C5H7BClNO2 (Pc): calculated and measured properties

Volume. Calculations give 9.98 Å³/atom with r2SCAN+rVV10. Experiment gives 10.64 Å³/atom (293 K, diffraction) and 10.33 Å³/atom (90 K, diffraction).